DFT results

| formula | space group | case | measured | functional | volume [Å³/atom] |
|---|---|---|---|---|---|
| Dy1 Mn4 Sb12 | Im-3 | - | - | DFT (PBE) | 23.8 |
| In4 Mn3 Pb1 Sr2 | P-4m2 | - | - | DFT (PBE) | 26.8 |
| wurtzite beryllium oxide | - | +0.8% uniaxial deformation along [0001] | unstrained BeO (P63mc): volume = 6.90 Å³/atom (diffraction) | DFT (PBEsol) | 6.9 |
| LaLuNb2O8 | C2 | - | - | MACE-MPA-0+D3(BJ) (machine-learned potential) | 12.9 |
| O4 Ta1 Ti1 | Pmn21 | - | - | PET-OMat-S (machine-learned potential) | 11.5 |
| MgCu2-type HfMo2 | - | - | volume = 17.97 Å³/atom (diffraction) | DFT (PBEsol) | 17.5 |
| tetragonal sodium niobate | P4/mbm | - | NaNbO3 (Pbcm): volume = 11.92 Å³/atom (diffraction) | DFT (PBEsol) | 11.9 |
| wurtzite SiGe | - | - | - | r2SCAN meta-GGA | 21.3 |
| SnGeO4 | Pmn21 | +1% uniaxial strain along [100] | - | DFT (PBEsol) | 10.8 |
| SnSi2 | I-4m2 | - | - | MACE-MPA-0 (machine-learned potential) | 25.0 |
| Ba2ZrTiO6 | Pmm2 | - | - | SevenNet-l3i5 (machine-learned potential) | 14.5 |
| Mn2FeCuSb2 | R3m | - | - | PET-OMat-S (machine-learned potential) | 17.7 |